Calculated properties

crystal	symmetry	case	experimental value	theory	remark	result
TaPd6Ni2	C2/m, No. 12	-	-	r2SCAN meta-GGA	-	density ρ 12.16 g/cc; mean nearest-neighbor separation 2.660 Å; cell length a 8.611 Å; unit cell dimension b 3.856 Å; c 8.116 Å; β (conventional cell) 108.3 °
Mo2ZnC	R3m, No. 160	-	-	r2SCAN meta-GGA	-	density ρ 8.506 g/cc; mean nearest-neighbor separation 2.273 Å; cell length a 3.001 Å; c 20.22 Å; avg. NN distance at the Zn site (13 neighbors) 2.928 Å
FeCo5Al4	P4/mmm, No. 123	at 10 GPa	-	DFT (PBEsol)	-	dilatation ΔV/V -4.522 %
alpha-cristobalite GeO2	P41212	-1.6% uniaxial strain along [110]	unstrained GeO2 (P42/mnm): volume = 9.26 Å³/atom (diffraction)	DFT-LDA	-	volume 13.6 Å^3/atom
GeGaBiSe	P3m1, No. 156	-	-	BEEF-vdW	-	calculated Eg 0.34 eV
Ca2Sb2O7	P2_1, No. 4	-	-	r2SCAN meta-GGA	without LO-TO splitting	highest-frequency Γ mode without LO–TO splitting 793 cm^-1
CBr3F	Pnma, No. 62	at 6 GPa	-	PET-OMAD-S+D3(BJ) (machine-learned potential)	-	lowest ω_opt(Γ) (< 0 if imaginary) 42.94 cm^-1
Ca2Ir3Pb	R-3m, No. 166	-	-	MACE-MPA-0 (machine-learned potential)	-	C44 32.27 GPa; Poisson's ratio νH in the Hill approximation 0.359; longitudinal wave velocity of the polycrystalline aggregate 3.692 km/s; S-wave velocity of the polycrystalline material 1.731 km/s; Debye temperature from elastic constants 213.6 K
Cs2IrBr5	P4/mmm, No. 123	-	-	revTPSS	doubtful: it includes the strain energy of another functional's geometry	formation energy per atom -1.09 eV atom⁻¹
ordered Cd0.75Zn0.25S	P-43m, No. 215	-	-	MS-PBEl	-	volume 24.5 Å^3/atom
Y4Pd2ZnGa	R-3m	-	-	r2SCAN+rVV10	-	average DOS within approximately ±0.2 eV of the Fermi level 0.589 states/eV per atom
Kr	Fm-3m, No. 225	-	Kr (solid): band gap = 11.6 eV (between occupied and unoccupied single-particle bands)	rSCAN	-	calculated Eg 8.04 eV